Gd2CN2O2 (space group P-3m1), biaxial ε_∥ = -1.6%, (0001) plane | PBEsol | net moment: 2.0 μB per atom
ordered K0.4Li0.6Br (space group C2/m) | PBEsol | energy of formation: -1.7 eV per atom
Zn3Mn2Hf (space group P4/mmm) | HSE03 | net moment: 0.0 μB per atom
Al6CuNi3 (space group P3m1), +1.5% [1-100]/[0001] shear strain | PBEsol | density of states within about 0.2 eV of the Fermi level: 0.235 states/eV per atom | energy relative to the unstrained cell: 0.881 meV/atom | shear stress: 1.363 GPa
ScHfNO2 (space group I212121) | HSE06 | lattice constant a: 5.359 Å | lattice constant b: 5.670 Å | lattice constant c: 7.989 Å | density: 7.372 g/cm³ | mean distance to the nearest neighbour: 2.064 Å | shortest distance from Hf to its first shell of neighbours: 2.034 Å
CrRbSe2O8 (space group P-3) | vdW-DF2 | energy of formation: -1.3 eV per atom
IrCoGa2 (space group P4/mmm) | PBEsol | density of states within about 0.2 eV of the Fermi level: 0.417 states/eV per atom | mean Fermi velocity: 3.653 10⁵ m/s | spin polarisation near the Fermi level: 5.94 % | largest spin moment on one atom: 0.270 μB
GaFe4Ge3 (space group R3) | r²SCAN | net moment: 0.8 μB per atom
Sn2ScLiO6 (space group R3) | HSE06 | calculated smallest direct gap: 4.503 eV
V2TaSi6 (space group C222) | MACE-MPA-0 (machine-learned potential) | lowest optical phonon at the zone centre (negative if imaginary): 153.0 cm⁻¹
FeTlAg2S4 (space group I-4) | PBEsol+SOC | density of states within about 0.2 eV of the Fermi level: 0.424 states/eV per atom | largest spin moment on one atom: 3.267 μB | largest orbital moment on one atom, in size: 0.052 μB
TaW5Mo (space group Fmm2), -3% biaxial strain in the (001) plane | r²SCAN | density of states within about 0.2 eV of the Fermi level: 0.402 states/eV per atom | mean in-plane stress, positive in tension: -17.40 GPa
Pt2Nb (space group Fd-3m) | PBEsol (remark: doubtful: two programs disagree under PBEsol) | bulk modulus: 269 GPa
Al2CuCoRu2Ti2 (space group P-4m2), P-4m2 chemical order, 67% hetero-pairs | SOGGA | density of states within about 0.4 eV of the Fermi level: 0.404 states/eV per atom | energy relative to the P-4m2 order with 100% unlike pairs: -25.83 meV/atom
AuFeSb4 (space group P2/m) | PET-OMat-S (machine-learned potential) | energy of formation: 0.0 eV per atom
C4N5Te3 (space group P-1), at 4.5 gigapascals | r²SCAN+D3(BJ) | density of states within about 0.4 eV of the Fermi level: 0.176 states/eV per atom
NaCrS2 (space group P-3m1) | PET-OMat-S (machine-learned potential) | volume: 18 Å³ per atom [measured: NaCrS2 (R-3m): volume 17.67 Å³/atom (4 K, diffraction)]
InCuSrS3 (space group Cmcm), under uniaxial strain of -1.5% in the [001] direction | MACE-MPA-0+D3(BJ) (machine-learned potential) | energy relative to the unstrained cell: 1.107 meV/atom | uniaxial stress, positive in tension: -1.184 GPa
AuCd-type PtMo, biaxial ε_∥ = +1.5%, (001) plane | HSEsol | density of states within about 0.2 eV of the Fermi level: 0.481 states/eV per atom | mean Fermi velocity: 4.913 10⁵ m/s
Al5Ni2Hf (space group I4/mmm), biaxial ε_∥ = -4.5%, (001) plane | PBEsol | volume: 13 Å³ per atom
ordered NbAs0.5P0.5 (space group Cm), under uniaxial strain of +3% in the [001] direction | PBEsol | volume: 16 Å³ per atom
Zn7CdS6Se2 (space group P3m1) | MACE-MPA-0 (machine-learned potential) | elastic constant C44: 22.94 GPa | Poisson's ratio (Hill average): 0.312 | longitudinal speed of sound in a polycrystal: 4.752 km/s | transverse speed of sound in a polycrystal: 2.482 km/s | elastic Debye temperature: 296.1 K
Cd8S3Se4Te (space group P4/mmm) | PET-OMat-S (machine-learned potential) | volume: 23 Å³ per atom
Ti3NbMn4 (space group C2/m) | PET-OMat-S (machine-learned potential) | volume: 14 Å³ per atom